First-principles data

Q: What does r²SCAN+rVV10 give for Zr₂Mn₄BeN₂ (zirconium manganese beryllium nitride) (I4mm, #107)?
A: The enthalpy of formation is -0.85 eV atom⁻¹.

Q: What does r²SCAN give for Ni₂SnSi (nickel tin silicide) (Pmmn, #59)?
A: The enthalpy of formation is -0.30 eV atom⁻¹.

Task: estimate the r²SCAN+rVV10 result for Rh₂SbTe₂ (P6₃/mmc, #194).
Answer: volumetric mass density 8.76 g/cm^3, decomposition energy ΔE_d (compound minus competing phases) 43 meV per atom, E_coh 4.35 eV atom⁻¹ and N(E_F) 0.40 per eV per atom

Task: estimate the r²SCAN+U result for AgMoO₂F₄ (P1̄, #2).
Answer: enthalpy of formation -1.95 eV atom⁻¹

Q: What does r²SCAN give for Sn₂P₂SeS₅ (Pc, #7)?
A: The volume is 25.2 Å^3/atom.

Task: estimate the PBEsol+U+V (U and V by linear response) result for vanadium phosphorus trisulfide (R3̄, #148) (element: V).
Answer: maximum atomic moment m_max within PBEsol+U+V 2.46 μ_B

Task: estimate the HSE result for thortveitite-type cadmium pyrovanadate.
Answer: calculated direct band gap 4.20 eV

Q: What does PBE force theorem, mean field give for K₂MnS₆ (potassium manganese sulfide) (R3̄, #148) (transition: Néel)?
A: The T_N (MFA, magnetic force theorem) is 380 K.

Task: estimate the r²SCAN result for C15 CeNi₂.
Answer: volume 15.3 Å^3/atom
When CeNi2 (Fd-3m) is measured, the volume is 15.87 Å³/atom (diffraction).

Q: What does HSE give for silver monobromide (P3̄m1, #164)?
A: The calculated bandgap energy is 0.00 eV.
As measured, AgBr (Fm-3m) has a band gap of 2.8 eV (probably optical gap).

Task: estimate the HSEsol result for Rb₂SiOS₂ (C2/m, #12).
Answer: enthalpy of formation -1.68 eV atom⁻¹

Q: What does r²SCAN give for BaCdS₂ (barium cadmium sulfide) (Pnma, #62)?
A: The shear modulus is 21 GPa and the Young's modulus E is 52 GPa.

Task: estimate the r²SCAN result for SrYbGa4H4 (P-3m1).
Answer: volumetric mass density 6.18 g/cm^3, decomposition energy ΔE_d (compound minus competing phases) 13 meV per atom, E_coh 2.93 eV atom⁻¹ and N(E_F) 0.09 per eV per atom

Task: estimate the r²SCAN result for CaBe(CO3)2 (C2221).
Answer: enthalpy of formation -2.22 eV atom⁻¹

Task: estimate the a test of r²SCAN's magnetic order (no splitting calculated) result for KCr(SeO₄)₂ (C2/m, #12).
Answer: average altermagnetic spin splitting (HSE06) 0.000 eV

Q: What does GGA-PBE give for Cs₂LiGdCl₆ double perovskite?
A: The volumetric mass density is 3.51 g/cm^3, the decomposition energy ΔE_d (compound minus competing phases) is 0 meV per atom and the E_coh is 3.70 eV atom⁻¹.

Q: What does r²SCAN+U give for K₂CoO₃ (potassium cobalt oxide) (Cmcm, #63)?
A: The maximum on-site magnetic moment is 2.85 μ_B, the saturation magnetic polarisation J_s is 0.00 T and the energy by which FM order is favored over the best competing order is -327.4 meV per magnetic atom.

Task: estimate the r²SCAN+rVV10 result for VReO₆ (vanadium rhenium oxide) (P1, #1).
Answer: volume 11.9 Å^3/atom

Q: What does r²SCANh give for RbMg₂Se₂Br (Pmc2₁, #26)?
A: The calculated bandgap energy is 3.89 eV.

Q: What does GGA-PBE give for ScTiTaB₆ (scandium titanium tantalum boride) (P6̄m2, #187)?
A: The enthalpy of formation is -0.95 eV atom⁻¹.

Q: What does r²SCAN+rVV10 give for TaPO₂N₂ (P4₃22, #95)?
A: The net magnetization is 0.00 μB per atom.

Q: What does r²SCAN+rVV10 give for Hg2IBr3 (R-3)?
A: The volume is 35.6 Å^3/atom.

Q: What does HSE give for copper(II) hydroxyfluoride (P2₁/c, #14)?
A: The calculated direct band gap is 4.29 eV.

Q: What does r²SCAN give for YTiSi (yttrium titanium silicide) (P4/nmm, #129)?
A: The volume is 20.7 Å^3/atom.

Task: estimate the HSE result for Li₄Ca₃Si₂N₆ (C2/m, #12).
Answer: calculated bandgap energy 3.79 eV

Q: What does HSE give for intermetallic KSrBi (P4/nmm, #129)?
A: The calculated bandgap energy is 1.23 eV.

Task: estimate the r²SCAN result for MnP-type molybdenum monoarsenide.
Answer: bulk elastic modulus 179 GPa

Q: What does r²SCAN give for SrRe2N4 (Cmm2)?
A: The energy release (−ΔE) on reactive uptake of O₂ is 4.94 eV per molecule and the O₂ uptake by weight in the first reaction step is 6.2 %.

Q: What does r²SCAN+rVV10 give for TlPaOS₂ (P4/nmm, #129)?
A: The volumetric mass density is 8.60 g/cm^3, the decomposition energy ΔE_d (compound minus competing phases) is 59 meV per atom and the E_coh is 5.58 eV atom⁻¹.

Q: What does r²SCAN+rVV10 give for Rb₂RaBr₄ (rubidium radium bromide) (I4̄2d, #122)?
A: The net magnetization is 0.00 μB per atom.

Q: What does r²SCAN give for Ba3Pb2Ta2O12 (P4/mmm)?
A: The volumetric mass density is 8.08 g/cm^3, the decomposition energy ΔE_d (compound minus competing phases) is 94 meV per atom and the E_coh is 5.73 eV atom⁻¹.

Q: What does optB86b-vdW give for Pb₂BrF₃ (Pmn2₁, #31)?
A: The net magnetization is 0.00 μB per atom.